Calculations on MgLaYAl (F-43m) with DFT-r2SCAN yield a lowest optical-branch frequency at the BZ center (negative for an imaginary mode) of 139.9 1/cm.
With DFT-r2SCAN, we obtain for NiPdZn₂As₂ (P4̄m2) (-0.75% uniaxial strain along [100]) a lowest optical-branch frequency at the BZ center (negative for an imaginary mode) of 66.68 1/cm.
With DFT-HSE06, we obtain for Hf₂NbV₅S₁₂ (P1) (+3.6% biaxial strain in the (001) plane) a lowest optical-branch frequency at the BZ center (negative for an imaginary mode) of 61.17 1/cm.
With DFT-r2SCAN, we obtain for Cs₂SeF₂Cl₄ (I4/mmm) (+2.25% uniaxial strain along [110]) a lowest optical-branch frequency at the BZ center (negative for an imaginary mode) of -29.30 1/cm, a one-third of the trace of the high-frequency dielectric tensor of 2.848 and a directionally averaged long-wavelength refractive index of 1.688.
Calculations on Zr₃S₂Se₄ (R3) (at 1.5 GPa) with r2SCAN+D3(BJ) yield a lowest optical-branch frequency at the BZ center (negative for an imaginary mode) of 68.69 1/cm.
Calculations on Sn₃C₅ (P4̄3m) with PET-OMat-S (machine-learned potential) yield a lowest optical-branch frequency at the BZ center (negative for an imaginary mode) of 144.8 1/cm.
With r2SCAN+D3(BJ)-ATM, we obtain for MgAgCl₃ (R3̄) a lowest optical-branch frequency at the BZ center (negative for an imaginary mode) of 39.45 1/cm, a one-third of the trace of the high-frequency dielectric tensor of 3.288, a directionally averaged long-wavelength refractive index of 1.813 and a birefringence (ne − no) of -0.011.
Calculations on K₂ThCu₂S₄ (C2/m) (+0.5% biaxial strain in the (100) plane) with DFT-PBEsol yield a lowest optical-branch frequency at the BZ center (negative for an imaginary mode) of 70.62 1/cm.
Calculations on Lu₂AsO₂ (I4/mmm) with SevenNet-l3i5 (machine-learned potential) yield a lowest optical-branch frequency at the BZ center (negative for an imaginary mode) of 47.94 1/cm.
With DFT-PBEsol, we obtain for BaV₂PdO₈ (P3̄) (-1% biaxial strain in the (11-20) plane) a lowest optical-branch frequency at the BZ center (negative for an imaginary mode) of 74.12 1/cm, a one-third of the trace of the high-frequency dielectric tensor of 5.752 and a directionally averaged long-wavelength refractive index of 2.398.
With MEAM (force field), we obtain for L12-ordered CoPt₃ (+3.6% shear strain between [110] and [001]) a lowest optical-branch frequency at the BZ center (negative for an imaginary mode) of 120.4 1/cm.
With DFT-HSE06, we obtain for Mg₂ZnCu₃ (R3̄m) a lowest optical-branch frequency at the BZ center (negative for an imaginary mode) of 95.37 1/cm.
With DFT-r2SCAN, we obtain for LiZnBO₃ (P1̄) a lowest optical-branch frequency at the BZ center (negative for an imaginary mode) of 76.74 1/cm, a one-third of the trace of the high-frequency dielectric tensor of 2.924 and a directionally averaged long-wavelength refractive index of 1.710.
Measurements on CN (Pbca) find a refractive index of 1.462 (film, at 670 nm, 100 K, two-laser interferometry). With r2SCAN+D3(BJ), we obtain for CN (Pnnm) a lowest optical-branch frequency at the BZ center (negative for an imaginary mode) of 301.2 1/cm, a one-third of the trace of the high-frequency dielectric tensor of 5.041 and a directionally averaged long-wavelength refractive index of 2.245.
With SevenNet-0 (machine-learned potential), we obtain for GaAsO₄ (gallium arsenate) (I4₁/amd) a lowest optical-branch frequency at the BZ center (negative for an imaginary mode) of 53.72 1/cm.
Calculations on NiAs-type SnCu (-1% biaxial strain in the (0001) plane) with DFT-r2SCAN yield a lowest optical-branch frequency at the BZ center (negative for an imaginary mode) of 111.5 1/cm.